Q: What does DFT (PBEsol) give for BiSn2Te (R-3m)?
A: The mass per unit volume is 7.81 g/cm3, the E_hull (compound itself excluded from the hull) is 65 meV atom⁻¹ and the density of states at the Fermi level is 0.65 per eV per atom.

Q: What does r²SCAN+rVV10 give for Cs7BaSiAs7S16 (P1)?
A: The mass per unit volume is 3.71 g/cm3, the E_hull (compound itself excluded from the hull) is 58 meV atom⁻¹ and the cohesive energy Ec is 3.50 eV atom⁻¹.

Task: estimate the r²SCAN+U result for MnGa2O4 (manganese gallate) (R-3).
Answer: calculated band gap 1.8 eV

Task: estimate the r2SCAN meta-GGA result for a (301)-oriented surface of GaKTe2 (I4/mcm).
Answer: E_surf 0.2 J m⁻²

Task: estimate the HSE06 hybrid DFT result for MgSi2O5 (Pbcn).
Answer: calculated band gap 6.4 eV

Q: What does HSE06 hybrid DFT give for MoNb3Na3O12 (R-3)?
A: The calculated band gap is 4.8 eV.

Q: What does r2SCAN meta-GGA give for Al4La3BaO12 (Im-3m)?
A: The mean atomic volume is 11 Å^3/atom.

Q: What does the study of adsorption in HSE06 (starting from r²SCAN+rVV10's structures) give for the (010) surface of K2Ag8MnAl5F28 (P2) (remark: on one of two sides that nearly tie)?
A: The ΔE_ads(CO) at the HSE06 level is -0.76 eV.

Q: What does r2SCAN meta-GGA give for Pb3Ru3O10 (I41/amd)?
A: The shear elastic modulus is 86 GPa and the Young's modulus is 216 GPa.

Q: What does r2SCAN meta-GGA give for a (111)-oriented surface of TiCs2TeS2 (Cmcm)?
A: The E_surf is 0.2 J m⁻².

Q: What does r2SCAN meta-GGA give for a (10-10)-oriented surface of NiAs-type titanium arsenide (P63/mmc)?
A: The E_surf is 1.3 J m⁻².

Q: What does HSE06+D3 give for BiLuO4 (C2/c)?
A: The mean atomic volume is 12 Å^3/atom.

Task: estimate the an optimally tuned hybrid (PBE-based, with a spin-orbit correction) result for HgAg2SI2 (Cmc21).
Answer: calculated lowest direct band gap minus fundamental band gap from the optimally tuned hybrid 0.02 eV

Q: What does r2SCAN meta-GGA give for NH4Cd2ClF4 (Pnma)?
A: The calculated band gap is 3.6 eV.

Q: What does r2SCAN meta-GGA give for Mo8Pb7KO32 (I-4)?
A: The shear elastic modulus is 26 GPa and the Young's modulus is 69 GPa.

Q: What does r2SCAN meta-GGA give for BiNi2Mg (Fm-3m)?
A: The B0 is 103 GPa.

Task: estimate the r2SCAN meta-GGA result for the (001) surface of Na2Dy2Cu4Sc2S9 (C2/m).
Answer: E_surf 0.4 J m⁻²

Q: What does r2SCAN meta-GGA give for Al6MgSiP8 (Pm)?
A: The mass per unit volume is 2.32 g/cm3, the E_hull (compound itself excluded from the hull) is 18 meV atom⁻¹ and the cohesive energy Ec is 4.11 eV atom⁻¹.

Q: What does r2SCAN meta-GGA give for BiY4Sb3 (R-3m)?
A: The mass per unit volume is 6.36 g/cm3, the E_hull (compound itself excluded from the hull) is 1 meV atom⁻¹, the cohesive energy Ec is 4.63 eV atom⁻¹ and the density of states at the Fermi level is 0.11 per eV per atom.

Q: What does r2SCAN meta-GGA give for a (021)-oriented surface of Al3Co4Y4Lu (Cmcm)?
A: The E_surf is 1.4 J m⁻².

Task: estimate the r2SCAN meta-GGA result for Nb2ZrC2 (C2/m).
Answer: calculated band gap 0.0 eV

Task: estimate the r²SCAN+rVV10 result for Rb3SeS4 (C2).
Answer: formation energy per atom -0.9 eV atom⁻¹

Q: What does r2SCAN meta-GGA give for Pt5ThSi (P4/mmm)?
A: The calculated band gap is 0.0 eV.

Q: What does r²SCAN+U give for MoO3 (molybdenum(VI) oxide) (P213)?
A: The mean atomic volume is 13 Å^3/atom.
Experimentally, MoO3 (Pnma) has a volume of 12.68 Å³/atom (293 K, diffraction).